DFT results

| compound | space group | case | method | result | experiment |
|---|---|---|---|---|---|
| Na4Zn4BiP3 | Amm2 | - | r2SCAN+rVV10 | density 4.53 g/cm³; cohesive energy 2.46 eV/atom | - |
| Li₂FeIO₆ | #148 | - | r2SCAN+U | largest atomic moment 4.02 μB; magnetisation 0.00 T; lead of parallel spins over the best other order -27 meV per magnetic atom | - |
| Ti₂In₅ | #127 | - | r2SCAN meta-GGA | volume 22 Å³/atom | - |
| Rh2P | Fm-3m | - | r2SCAN meta-GGA | plasma energy in r2SCAN 6.85 eV; resistivity at 300 K of a square wire 8 nm wide in r2SCAN 15.9 μΩ cm; phonon-limited resistivity at 77 K by Ziman's formula 0.51 μΩ cm; rise of the phonon-limited resistivity with temperature at 300 K in r2SCAN 0.38 % per K; Drude lifetime of the electrons at 300 K in r2SCAN 26.5 fs; ratio of the highest to the lowest resistivity by direction in r2SCAN 1 | - |
| PbGeTe₂ | #160 | temperature: 300, carriers: holes, doping: 19 | strained cells' stresses (r2SCAN+rVV10) | longitudinal modulus, as AMSET was given it 63 GPa | - |
| KBaBi | Pnma | - | HSE06 hybrid DFT | computed band gap 0.8 eV | - |
| LaDyAl₄ | #216 | - | anisotropic Eliashberg theory in r2SCAN | superconducting temperature by anisotropic Eliashberg theory in r2SCAN 11.3 K | - |
| Nb₃H | #119 | - | r2SCAN meta-GGA | volume 14 Å³/atom | - |
| CaScPt₂ | #225 | - | DFT (PBEsol) | net moment 0.0 μB/atom | - |
| Sr3SbI3 | Pm-3m | - | a fit to the RPA's screening (on r2SCAN's bands) | inverse range of the screening 1.11 Å⁻¹ | - |
| Li2Ca3N6 | P63/mcm | - | r2SCAN+rVV10 | width of the clear window above the lowest plasmon 1.46 eV; width of the hyperbolic range of photon energy 0.73 eV; chroma C* 19; lightness L* 75; redness a* 2; yellowness b* 19 | - |
| CrO(OH) | #31 | - | r2SCAN+U | volume 8 Å³/atom | volume 7.82 Å³/atom (diffraction) |